Calculated properties

| Crystal | Symmetry | System | Theory | Remark | Result | measured |
|---|---|---|---|---|---|---|
| NbVO4 | Pmc21 | - | r2SCAN-L | - | volume per atom 12.2 Å3/atom | - |
| Ti6NbAl5 | P2/m | - | WC | - | DOS within ~0.4 eV of E_F 0.844 states/eV per atom | - |
| Na4Y2ScInTe8 | C2/m | - | MACE-MPA-0 (machine-learned potential) | - | volume per atom 31.4 Å3/atom | - |
| CuAg2Sn4 | C2/m | - | hybrid DFT (HSE06) | - | bulk modulus K 66 GPa | - |
| K3Mg2F7 | I4/mmm | -1% biaxial strain in the (001) plane | DFT (r2SCAN) | - | CBM effective mass 0.62 m0 | - |
| YZr8 | P6/mmm | - | r2SCAN+SOC | - | ΔH_f 0.01 eV atom⁻¹ | - |
| Sr2CaMgCu4P4 | C2/m | - | BEEF-vdW | - | DOS within ~0.4 eV of E_F 0.122 states/eV per atom | - |
| Ir8Ni | I4/mmm | (110) in-plane biaxial strain of +2% | DFT (PBEsol) | - | volume per atom 14.1 Å3/atom | - |
| LaCu5 | F-43m | - | DFT (r2SCAN) | - | a-axis length 7.142 Å; volumetric mass density 8.326 g cm⁻³; avg. NN distance r_NN 2.637 Å | - |
| ZrTiSe4 | P2/m | - | revTPSS | - | calculated energy gap 0.00 eV | - |
| NpAlGa | P6/mmm | (0001) in-plane biaxial strain of +2.4% | HISS | doubtful: the cells may be in different spin or electronic states, so their differences needn't come from the stated change | magnetic moment 1.44 μB per atom | - |
| Pb3Hg2Te5 | R-3m | - | DFT-LDA | doubtful: it includes the strain energy of another functional's geometry | ΔH_f -0.24 eV atom⁻¹ | - |
| TaFeB | Cmcm | at 8 GPa | r2SCAN+rVV10 | - | DOS within ~0.2 eV of E_F 0.291 states/eV per atom; spin polarization near the Fermi level -6.77 %; largest local magnetic moment (spin contribution) 2.418 μB | - |
| LiBaCoH6 | F-43m | - | DFT (r2SCAN) | - | volume per atom 11.5 Å3/atom | - |
| Ga4NP2As | P3m1 | ordered P3m1 structure with 40% unlike-atom pairs | DFT (r2SCAN) | - | calculated energy gap 0.00 eV | - |
| PuAl3 | Pm-3m | +1.5% biaxial strain in the (001) plane | DFT (PBEsol) | - | volume per atom 19.0 Å3/atom | - |
| CrTa4NbGe6 | P2/m | - | HISS | - | volume per atom 17.6 Å3/atom | - |
| Hf3WO8 | P-4m2 | - | MACE-MPA-0 (machine-learned potential) | - | volume per atom 11.1 Å3/atom | - |
| Cs2LiCrH6 | P-3m1 | - | MACE-MPA-0 (machine-learned potential) | - | lowest optical phonon frequency at Γ (imaginary shown as negative) 48.03 1/cm | - |
| RhPdBi | P4/nmm | - | r2SCAN+rVV10 | - | calculated energy gap 0.00 eV | - |
| ZrSe2O6 | P-3m1 | (0001) in-plane biaxial strain of +1.5% | rev-vdW-DF2 | - | direction-averaged hole mass m_h (harmonic mean) 2.173 m0; total energy per atom referenced to zero strain 3.690 meV atom⁻¹; average of the two in-plane principal stresses (tension taken as positive) 2.553 GPa | - |
| SrSi4O9 | C2 | - | r2SCAN+rVV10 | doubtful | direction-averaged hole mass m_h (harmonic mean) 2.211 m0 | - |
| PbTi3O7 | P21/m | -3% strain applied along the [100] axis | GFN1-xTB (tight binding) | - | calculated lowest direct band-gap energy E_dir 1.531 eV | - |
| Cd4Mn6TeS3Se6 | Pm | ferromagnetic (010) sheets with alternating magnetization | DFT (r2SCAN) | - | largest local magnetic moment (spin contribution) 4.368 μB; energy relative to the FM-initialized state -92.99 meV per Mn atom | - |
| KTlCl4 | I41/a | (100) in-plane biaxial strain of +4.5% | hybrid DFT (HSE06) | - | unit cell dimension c 16.41 Å; volumetric mass density 3.151 g cm⁻³; avg. NN distance r_NN 2.584 Å; minimum first-shell distance around Cl 2.445 Å; longest Cl bond length in the first coordination shell 2.449 Å; out-of-plane strain normal to (100) -3.954 % | unstrained KTlCl4 (I41/a): a = 6.892, c = 15.327 Å (diffraction) |
| RuCu5Al4 | P3m1 | - | DFT (PBEsol) | - | volume per atom 13.2 Å3/atom | - |
| MgIn2Se2S2 | C2 | - | DFT (PBEsol) | doubtful | mean high-frequency relative permittivity 6.399; mean long-wavelength refractive index 2.530 | - |
| CaCu3InS4 | Ama2 | - | DFT (r2SCAN) | - | absorption edge at α = 10 μm⁻¹ 2.181 eV; optical reflectance for 589 nm light 28.42 %; 589 nm refractive index 3.231; optical extinction coefficient at a wavelength of 589 nm 0.392; 193 nm refractive index 2.200; optical extinction coefficient at a wavelength of 193 nm 1.547 | - |
| CaZrTi2O7 | C2 | - | hybrid DFT (HSE06) | - | volume per atom 14.0 Å3/atom | - |
| CsInMo2O8 | P-3m1 | +2.4% uniaxial strain along [11-20] | SCAN0 | - | calculated lowest direct band-gap energy E_dir 6.849 eV | - |
| C12H10Cl2HgN2O4 | P-1 | - | HSE06+D3 | - | calculated lowest direct band-gap energy E_dir 3.712 eV | - |
| AlBN2 | Pmm2 | - | rev-vdW-DF2 | - | CBM effective mass 0.48 m0 | - |